Calculated properties

When NiSnF6 in No. 148 (at 10 GPa) is calculated with r2SCAN+rVV10, the average volume per atom is 10.8 Å³/atom. As measured, NiSnF6 (R-3) at ambient pressure has a volume of 13.18 Å³/atom (diffraction). We ran hybrid DFT (HSE06) on L12 Mn3Ge (-1.2% uniaxial strain along [001]) and found that its density of states within about 0.2 eV of the Fermi energy is 0.579 states/eV per atom, its spin polarization near EF is -54.42 % and its max. atomic spin moment ms is 4.329 μ_B. As measured, unstrained Mn3Ge (Pm-3m) has an ordered moment of 0.87 μB (powder, for Mn, saturation magnetisation per Mn).